First-principles data

[r²SCAN+rVV10] layered hexagonal ZnO co-doped with 25 cat% Li and 25 cat% Ga, held flat, fully relaxed Zn24Li12Ga12O48 supercell, one special quasi-random structure (remark: not checked against measurements): lattice parameter a = 3.395 Å, lattice parameter c = 4.311 Å
[r2SCAN] layered hexagonal (held flat) AlN with Ti on 2.08% of the cation sites and C on 2.08% of the anion sites, stress-free, one quasi-random Al47TiCN47 cell (remark: not checked against measurements): lattice parameter a = 3.299 Å, lattice parameter c = 4.151 Å
[LDA] anatase TiO2 supercell of 16 formula units with 1 Ga and 1 Sb substituting for Ti, lowest-energy config. found, stress = 0, SG Pm, ideal anatase axes a ≤ b (remark: not checked against measurements): lattice parameter a = 3.746 Å, lattice parameter b = 3.757 Å, c = 9.527 Å, cell volume divided by the number of formula units = 33.52 Å^3, maximum angular distortion of the unit cell from 90° = 0.1 degrees
[PBEsol] h-BN-like GaN with 8.33% In substitution on the cation sublattice, layers constrained to be planar, in-plane lattice fixed to that of wurtzite (0001) at -2% biaxial strain, one Ga44In4N48 special quasirandom structure (remark: not checked against measurements): lattice parameter a = 3.148 Å, lattice parameter c = 5.627 Å
[PBEsol] h-BN-like GaN with 16.7% Sb substitution on the cation sublattice, layers constrained to be planar, fully relaxed Ga40Sb8N48 supercell, one special quasi-random structure (remark: not checked against measurements): lattice parameter a = 3.290 Å, lattice parameter c = 5.410 Å
[r²SCAN+rVV10] PbTiO3 perovskite, (110) epitaxial film at a biaxial misfit strain of +2%, P1 phase, pseudocubic axes chosen so that a ≤ b (remark: not checked against measurements): lattice parameter a = 3.857 Å, lattice parameter b = 4.139 Å, c = 4.066 Å, cell volume divided by the number of formula units = 64.87 Å^3, mean bridging-anion bond angle between neighbouring octahedra = 164.8 degrees, maximum angular distortion of the unit cell from 90° = 1.9 degrees
[r2SCAN] layered hexagonal (held flat) GaN with Mg on 6.25% of the cation sites and Mo on 2.08% of the cation sites, stress-free, one quasi-random Ga44Mg3MoN48 cell (remark: not checked against measurements): lattice parameter a = 3.322 Å, lattice parameter c = 4.709 Å
[r²SCAN+rVV10] rock salt ZnO with Se on 4.17% of the anion sites, Zn48O46Se2 cell at its equilibrium lattice parameters (remark: not checked against measurements): lattice parameter a = 4.310 Å
[LDA] anatase TiO2 with 1 In for Ti and 1 V for Ti in 16 formula units, lowest arrangement found, stress-free, space group P1, the ideal anatase cell's axes a ≤ b (remark: not checked against measurements): lattice parameter a = 3.747 Å, lattice parameter b = 3.755 Å, c = 9.570 Å, cell volume divided by the number of formula units = 33.67 Å^3, maximum angular distortion of the unit cell from 90° = 0.4 degrees
[r²SCAN+rVV10] wurtzite Al0.67Sc0.33N with Hf on 8.33% of the cation sites and C on 8.33% of the anion sites, fully relaxed Al28Sc16Hf4C4N44 supercell, one special quasi-random structure (remark: not checked against measurements): lattice parameter a = 3.339 Å, lattice parameter c = 4.925 Å
[r²SCAN+rVV10] cubic zinc-blende GaN with 12.5% of the cations substituted by Mg and 12.5% by Sn, fully relaxed Ga36Mg6Sn6N48 supercell, one special quasi-random structure (remark: not checked against measurements): lattice parameter a = 4.568 Å
[r2SCAN] cubic zinc-blende AlN with 12.5% of the cations substituted by Ga and 12.5% by La, fully relaxed Al36Ga6La6N48 supercell, one special quasi-random structure (remark: not checked against measurements): lattice parameter a = 4.532 Å
[r²SCAN+rVV10] rock salt ZnO with Li on 25% of the cation sites and Y on 25% of the cation sites, stress-free, one quasi-random Zn24Li12Y12O48 cell (remark: not checked against measurements): lattice parameter a = 4.417 Å
[LDA] zinc blende ZnO with Na on 4.17% of the cation sites and compensating vacancies on 2.08% of the O sites, stress-free, one quasi-random Zn46Na2O47 cell (remark: not checked against measurements): lattice parameter a = 4.512 Å
[LDA] Dy-doped rocksalt AlN with 25% of the cation sites substituted, fully relaxed Al36Dy12N48 supercell, one special quasi-random structure (remark: not checked against measurements): lattice parameter a = 4.300 Å
[r²SCAN+rVV10] wurtzite ZnO with gallium substituted on 12.5% of cation sites and a compensating cation-vacancy concentration of 6.25% of cation sites, fully relaxed Zn39Ga6O48 supercell, one special quasi-random structure: lattice parameter a = 3.228 Å, lattice parameter c = 5.157 Å
[r2SCAN] ZB GaN:Ca (Ca on 18.8% of cation sites, compensating V_N on 6.25% of N sites), fully relaxed Ga39Ca9N45 supercell, one special quasi-random structure (remark: not checked against measurements): lattice parameter a = 4.628 Å
[LDA] rock salt Al0.75Sc0.25N with Mg on 4.17% of the cation sites and Si on 4.17% of the cation sites, stress-free, one quasi-random Al32Sc12Si2Mg2N48 cell (remark: not checked against measurements): lattice parameter a = 4.139 Å
[r²SCAN+rVV10] planar-constrained hexagonal h-AlN doped with Zr on 6.25% of cation sites and charge-balanced by 2.08% cation vacancies, in-plane lattice fixed to that of wurtzite (0001) at -1% biaxial strain, one Al44Zr3N48 special quasirandom structure (remark: not checked against measurements): lattice parameter a = 3.117 Å, lattice parameter c = 4.501 Å
[PBEsol] perovskite BaZrO3 with 1 Mg for Zr and 1 O vacancy in 8 formula units, lowest arrangement found, stress-free, space group Cm, pseudocubic axes a ≤ b ≤ c (remark: not checked against measurements): lattice parameter a = 4.162 Å, lattice parameter b = 4.162 Å, c = 4.176 Å, cell volume divided by the number of formula units = 72.34 Å^3, mean bridging-anion bond angle between neighbouring octahedra = 170.6 degrees, maximum angular distortion of the unit cell from 90° = 0.1 degrees
[LDA] polar orthorhombic (Pca21) ZrO2 with Eu on 12.5% of the cation sites and compensating vacancies on 3.12% of the O sites, stress-free, one quasi-random Zr28Eu4O62 cell (remark: not checked against measurements; a more distorted form of the stress-free polar phase is lower): lattice parameter a = 5.229 Å, lattice constant b = 5.068 Å, lattice parameter c = 5.120 Å
[LDA] zinc blende ZnS doped with 16.7% Ca on the cation sites, fully relaxed Zn40Ca8S48 supercell, one special quasi-random structure (remark: not checked against measurements): lattice parameter a = 5.415 Å
[r2SCAN] h-BN-like ZnS with 4.17% Ca substitution on the cation sublattice, layers constrained to be planar, fully relaxed Zn46Ca2S48 supercell, one special quasi-random structure (remark: not checked against measurements): lattice parameter a = 3.957 Å, lattice parameter c = 5.995 Å
[r2SCAN] wurtzite GaN with Mg on 16.7% of the cation sites and Ti on 16.7% of the cation sites, (0001) film at +2% biaxial strain, one quasi-random Ga32Mg8Ti8N48 cell (remark: not checked against measurements): lattice parameter a = 3.300 Å, lattice parameter c = 5.109 Å
[LDA] polar orthorhombic (Pca21) HfO2 with Y on 12.5% of the cation sites and Mo on 6.25% of the cation sites, stress-free, one quasi-random Hf26Y4Mo2O64 cell (remark: not checked against measurements): lattice parameter a = 5.215 Å, lattice constant b = 5.010 Å, lattice parameter c = 5.028 Å
[LDA] Ba/Nb co-substituted Pca2₁ Hf0.5Zr0.5O2 (Ba on 6.25% of cation sites, Nb on 12.5% of cation sites), fully relaxed Hf13Zr13Nb4Ba2O64 supercell, one special quasi-random structure (remark: not checked against measurements): lattice parameter a = 5.230 Å, lattice constant b = 5.034 Å, lattice parameter c = 5.035 Å
[LDA] Eu-substituted polar orthorhombic Hf0.5Zr0.5O2 with Eu on 12.5% of cation sites and 3.12% of the O sites vacant to compensate it, fully relaxed Hf14Zr14Eu4O62 supercell, one special quasi-random structure (remark: not checked against measurements): lattice parameter a = 5.210 Å, lattice constant b = 5.047 Å, lattice parameter c = 5.091 Å
[r2SCAN] wurtzite GaN with Lu on 33.3% of the cation sites, (0001) film at +2% biaxial strain, one quasi-random Ga32Lu16N48 cell (remark: not checked against measurements): lattice parameter a = 3.432 Å, lattice parameter c = 5.168 Å
[PBEsol] layered hexagonal AlN co-doped with 16.7 cat% Ca and 16.7 cat% Hf, held flat, in-plane lattice fixed to that of wurtzite (0001) at -2% biaxial strain, one Al32Ca8Hf8N48 special quasirandom structure (remark: not checked against measurements): lattice parameter a = 3.237 Å, lattice parameter c = 4.735 Å
[PBEsol] ZrN [Fm-3m], under a constant hydrostatic pressure of 8 GPa: lattice parameter a = 4.511 Å [expt.: ZrN (Fm-3m) at ambient pressure: a = 4.575 Å]
[LDA] perovskite BaZrO3:Al,Nb (1 Al_Zr + 1 Nb_Zr per 8 f.u.), lowest-energy config. found, stress = 0, SG P4/m, pseudocubic a ≤ b ≤ c (remark: not checked against measurements; its symmetry isn't settled): lattice parameter a = 4.099 Å, lattice parameter b = 4.099 Å, c = 4.105 Å, cell volume divided by the number of formula units = 68.98 Å^3, mean bridging-anion bond angle between neighbouring octahedra = 176.9 degrees
[LDA] cubic zinc-blende Al0.67Sc0.33N with 2.08% of the cations substituted by Zn and 2.08% by Ti, fully relaxed Al30Sc16TiZnN48 supercell, one special quasi-random structure (remark: not checked against measurements): lattice parameter a = 4.503 Å